Computed values

With r2SCAN, we obtain for RhMnCaAs2 (I-4m2) a mean atomic volume of 18.7 Å3/atom.

Calculations on GdYScSbO7 (Imma) with r2SCAN yield a mean atomic volume of 12.7 Å3/atom.

With r²SCAN+rVV10, we obtain for RuY6Cl10 (P-1) a mean atomic volume of 27.1 Å3/atom.

Calculations on Zn9Cu2Ba (I4_1/amd) with r2SCAN yield a mean atomic volume of 16.1 Å3/atom.

With r2SCAN, we obtain for Mo3Ta3B4 (Amm2) a mean atomic volume of 11.9 Å3/atom.

Calculations on C17H14O (P-1) with r²SCAN+rVV10 yield a mean atomic volume of 9.2 Å3/atom.

With r2SCAN, we obtain for Ni2CaH6 (P6/mmm) a mean atomic volume of 7.9 Å3/atom.

With r²SCAN+rVV10, we obtain for LiRbBrCl (Cmcm) a mean atomic volume of 28.0 Å3/atom.

Calculations on CsNbWO6 (Imma) with r2SCAN yield a mean atomic volume of 15.6 Å3/atom.

With r2SCAN, we obtain for Ce2SnO2 (I4/mmm) a mean atomic volume of 21.5 Å3/atom.

With r2SCAN, we obtain for Sn4Ga2Ba3 (C2/m) a mean atomic volume of 33.2 Å3/atom.

Calculations on Al3DyC3 (P6_3/mmc) with r2SCAN yield a mean atomic volume of 12.5 Å3/atom.

With r²SCAN+U, we obtain for β-Mo8O23 a mean atomic volume of 14.4 Å3/atom. Measurements on Mo8O23 (P2/c) find a volume of 14.21 Å³/atom (diffraction).

With r2SCAN, we obtain for RuCrP2 (Cmc2_1) a mean atomic volume of 13.5 Å3/atom.

With r²SCAN+rVV10, we obtain for NaPaBr6 (C2/m) a mean atomic volume of 33.7 Å3/atom.

Calculations on PrAs (P4/mmm) with r²SCAN+rVV10 yield a mean atomic volume of 24.7 Å3/atom. Experiment gives PrAs (Fm-3m) a volume of 26.96 Å³/atom (diffraction).